Computed values

DFT-PBE gives Al substituting for Si in GeSiO4 (P-421m) (1 in 4) a ΔE_sub of 0.6 eV.
DFT-PBE gives the C1 Hf2 N3 Ti2(11-20) surface (R-3m) (t_film = 6.3 Å) a near-Fermi-level density of states (DOS, window half-width ≈ 0.2 eV) of 0.487 states/eV per atom.
DFT-r2SCAN predicts that the (100) surface of NiAgCu2 (I-4m2) (5.5 Å film) has a near-Fermi-level density of states (DOS, window half-width ≈ 0.2 eV) of 0.624 states/eV per atom.
DFT-PBEsol gives the (11-20) surface of WTi3C4 (R-3m) (6.1 Å film) a near-Fermi-level density of states (DOS, window half-width ≈ 0.2 eV) of 0.407 states/eV per atom.
DFT (LDA) predicts that the (100) surface of SiC (C2/m) (10.0 Å film) has an ionization energy of 4.5 eV. When SiC (cubic, F-43m) is measured, the ionisation energy is 7 eV (photoemission threshold).
PBE+D3(BJ) gives SnSSe (P3m1) a calculated largest energy gap near the Fermi level of 0.616 eV and a calculated electronic gap between occupied and empty levels of 0.616 eV. Experimentally, SnSSe (alloy, P-3m1) has a band gap of 1.59 eV (nanostructure, diffuse reflectance).
SevenNet-0 (machine-learned potential) gives ScV4N5 (P4/mmm) (remark: without LO-TO splitting) a highest optical phonon frequency at Γ of 633 cm^-1.
DFT-PBE predicts that the gallium aluminum nitride GaAl₃N₄ (P-42m) (with -3% equibiaxial strain applied parallel to (001)) has a calculated largest energy gap near the Fermi level of 3.263 eV and a calculated electronic gap between occupied and empty levels of 3.263 eV. Experimentally, Al0.75Ga0.25N (alloy, wurtzite, P63mc) has a band gap of 5.25 eV (film, 300 K, deep-UV photoluminescence).
AM05 predicts that the (11-20) facet of indium gallium antimonide InGaSb₂ (P3m1) (t_film = 8.9 Å) (remark: doubtful: it includes the strain energy of another functional's geometry) has a surface energy per unit area of 0.4 J m-2.
PET-OMat-S (machine-learned potential) gives the (11-20) surface of GaAlN2 (R-3m) (8.8 Å film) a surface energy per unit area of 2.2 J m-2.
DFT (LDA) predicts that the Ge1 Pd2 Si1(010) surface (Pmc2₁) (t_film = 12.6 Å) (remark: doubtful: it includes the strain energy of another functional's geometry) has a surface energy per unit area of 1.9 J m-2.
DFT-PBEsol predicts that the intermetallic ThRhGa(10-10) surface (P-62m) (t_film = 12.3 Å) has a surface energy per unit area of 1.6 J m-2.
PBEsol+D3 gives rock-salt BaSe (Fm-3m) a V/N of 35 Å³ per atom. When it is measured, the volume is 35.94 Å³/atom (diffraction).
vdW-DF-cx gives the L10 IrV(110) surface (P4/mmm) (t_film = 5.8 Å) (remark: doubtful: it includes the strain energy of another functional's geometry) a surface energy per unit area of 3.7 J m-2.
MACE-MPA-0+D3(BJ) (machine-learned potential) gives Al3 As2 O12 P1 (C2) an E_form of -2.4 eV atom⁻¹.
DFT-PBE gives In substituting for Zn in C15 HfZn2 (Fd-3m) (1 in 16) a ΔE_sub of 0.4 eV.
DFT-r2SCAN predicts that bismuth substituting for tantalum (BiTa) in tantalum tungsten molybdenum nitride TaW₂MoN₄ (P-3m1) (1 of 4 replaced) has a near-Fermi-level density of states (DOS, window half-width ≈ 0.4 eV) of 0.418 states/eV per atom.
revPBE gives the (010) facet of molybdenum diphosphide (MoP₂) (Cmc2₁) (t_film = 5.6 Å) a near-Fermi-level density of states (DOS, window half-width ≈ 0.2 eV) of 0.580 states/eV per atom.
PBE+D3(BJ) gives the (11-20) surface of SrBiSbO6 (P312) (8.2 Å film) an ionization energy of 6.8 eV.
DFT (LDA) gives a sheet of S1 Se1 Zr1 (P3m1) (3 ML) a cleaving energy of 0.3 J m-2.
SCAN gives a neutral Ta-on-Nb antisite in Hf2TaNbC4 (P2/m) (32-atom cell, from the pure elements) (remark: doubtful: it includes the strain energy of another functional's geometry) a formation energy of 0.0 eV.
PET-OMat-S (machine-learned potential) gives Bi1 Ge2 Sb1 Te5 (Cm) a V/N of 33 Å³ per atom.
SevenNet-l3i5 (machine-learned potential) predicts that the hafnium zirconium tin oxide HfZrSn₂O₈ (P-1) has a V/N of 13 Å³ per atom.
vdW-DF-cx gives the (100) surface of HfO2 (Pca21) (5.2 Å film) an ionization energy of 7.3 eV.
DFT-PBE gives mercury substituting for indium (HgIn) in Al1 As3 B1 In1 (P3m1) (1 of 4 replaced) a near-Fermi-level density of states (DOS, window half-width ≈ 0.4 eV) of 0.109 states/eV per atom.
PBEsol+D3(BJ) gives a sheet of Cd2HgCl6 (C2/m) (2 layers) an electron affinity of 4.9 eV.
DFT-PBEsol predicts that neutral lithium in an interstitial position (Liᵢ) in tetragonal PTO (periodic cell with 30 atoms) has a largest atomic shift in the host crystal of 0.763 Å.
DFT-PBEsol predicts that intermetallic Co₄Pt₂Ni (C2/m) has a length of lattice vector a of 8.509 Å, a b lattice parameter of 2.610 Å, a c-axis lattice parameter of 7.542 Å, a calculated density of 13.61 g/cm^3, a nearest-neighbor distance averaged over all atoms of 2.458 Å and an interaxial angle β in the conventional cell of 94.11 °.
DFT-PBEsol gives a neutral titanium antisite on the silicon site (TiSi) (site 3 of 4) in hafnium titanium silicide HfTiSi₄ (Amm2) (30-atom cell, chemical potentials of the pure elements) a formation energy of 1.3 eV.
SevenNet-0+D3(BJ) (machine-learned potential) predicts that carbon substituting for nitrogen (CN) (site 7 of 8) in yttrium scandium indium nitride YSc₅In₂N₈ (R3m) (1 of 24 replaced) has a ΔE_sub of 2.2 eV.
PBE+D4 gives the (10-10) surface of AgHF2 (R-3m) (6.7 Å film) an ionization energy of 6.5 eV.
DFT (LDA) gives a sheet of As2 Sb2 Se3 Te3 (Cm) (1L nanosheet) an E_form of 0.1 eV atom⁻¹.